First-principles data

Within PET-OMAD-S (machine-learned potential), β-CoGa (uniaxial [001] strain of -1%) is found to have an average volume per atom of 11 A^3/atom. When unstrained CoGa (Pm-3m) is measured, the volume is 11.98 Å³/atom (diffraction).
Within revPBE0, Hf2SnSiO8 in Cmm2 is found to have an average volume per atom of 11 A^3/atom.
CdZn7S4Se4 in P3m1 was studied in r²SCAN, where its average volume per atom equals 22 A^3/atom.
Within PET-MAD-S 1.6 (machine-learned potential), Ge2 La1 Pd1 Zn1 in No. 119 (-2% (110) biaxial strain) is found to have an average volume per atom of 19 A^3/atom.
In1 K1 S1 in No. 11 (+2% (001) biaxial strain) was studied in GGA-PBEsol, where its average volume per atom equals 30 A^3/atom.
Within r²SCAN+D3(BJ)-ATM, Ti1 Zn10 Zr1 in No. 12 is found to have an average volume per atom of 15 A^3/atom.
BeZn3S4 in P3m1 was studied in r²SCAN, where its average volume per atom equals 18 A^3/atom.
Within PET-OMAD-S (machine-learned potential), Li1 Pb1 Rh1 Ti1 in No. 216 (under 10 GPa) is found to have an average volume per atom of 15 A^3/atom.
Within vdW-DF3-opt1, In1 Mg1 Pt2 in No. 139 is found to have an average volume per atom of 16 A^3/atom.
Mg1 S2 Se2 Zn3 in No. 35 was studied in PET-OMat-S+D3(BJ) (machine-learned potential), where its average volume per atom equals 22 A^3/atom.
Within HISS, Cd2 Pb1 S2 Te1 in No. 44 is found to have an average volume per atom of 30 A^3/atom.
Co1 Ti1 V1 W1 in No. 44 was studied in r²SCAN, where its average volume per atom equals 14 A^3/atom.
Within PBE0+SOC, K2 Lu4 Nb1 O12 Ta1 in No. 8 is found to have an average volume per atom of 14 A^3/atom.
Al5N2P2As in R3m (-1% uniaxial strain along [1-100]) was studied in r²SCAN+rVV10, where its average volume per atom equals 16 A^3/atom.
Within GFN1-xTB (tight binding), Ge1 N8 Si5 in No. 216 (uniaxial [111] strain of -0.8%) is found to have an average volume per atom of 9 A^3/atom.
Within r²SCAN, L10 VIr (-0.5% (100) biaxial strain) is found to have an average volume per atom of 14 A^3/atom. Experimentally, unstrained VIr (P4/mmm) has a volume of 13.79 Å³/atom (diffraction).
Within r²SCAN+D3(BJ)-ATM, LiICl2 in P63/mmc is found to have an average volume per atom of 27 A^3/atom.
Ruddlesden-Popper Sr$_{2}$TiO$_{4}$ (+0.5% (110) biaxial strain) was studied in HSE, where its average volume per atom equals 14 A^3/atom. When unstrained Sr2TiO4 (I4/mmm) is measured, the volume is 13.58 Å³/atom (diffraction).
P1 Si1 Tl1 in No. 160 was studied in MACE-MPA-0 (machine-learned potential), where its average volume per atom equals 25 A^3/atom.
Within HSE, La2 O2 Sr2 Te3 in No. 12 is found to have an average volume per atom of 30 A^3/atom.
Within HSE06+D3, As2 Se3 in No. 164 (+1.6% (0001) biaxial strain) is found to have an average volume per atom of 24 A^3/atom. In the lab, unstrained As2 Se3 (P21/c) shows a volume of 25.93 Å³/atom (diffraction).
Within HISS+SOC, BaIrRhO6 in P312 (-1% uniaxial strain along [0001]) is found to have an average volume per atom of 15 A^3/atom.
Within PET-OMat-S (machine-learned potential), Cr1 N1 Ti1 in No. 129 is found to have an average volume per atom of 10 A^3/atom.
Ag1 Mg1 Y2 in No. 99 was studied in PET-OMat-S (machine-learned potential), where its average volume per atom equals 26 A^3/atom.
Cu2 Lu1 O4 in No. 88 was studied in r²SCAN, where its average volume per atom equals 10 A^3/atom.
Mo1 S4 Ti1 in No. 6 was studied in LDA, where its average volume per atom equals 17 A^3/atom.
Within HSE, tetragonal Heusler FeRh$_{2}$Sn (remark: not the ground state) is found to have an average volume per atom of 15 A^3/atom.
Within rigid-ion Morse (force field), Mg1 O4 Zn3 in No. 65 (uniaxial [100] strain of -1.2%) is found to have an average volume per atom of 9 A^3/atom.
Within PET-OMat-S (machine-learned potential), Hg8 S3 Se1 Te4 in No. 156 is found to have an average volume per atom of 32 A^3/atom.
Hf1 Pt1 Se6 Sn1 in No. 146 (-1.2% (0001) biaxial strain) was studied in PET-OMat-S+D3(BJ) (machine-learned potential), where its average volume per atom equals 23 A^3/atom.
Cd1 S2 Sn1 in No. 166 was studied in r²SCAN, where its average volume per atom equals 22 A^3/atom.
MoTaNbAl9 in Fmm2 was studied in GGA-PBEsol, where its average volume per atom equals 15 A^3/atom.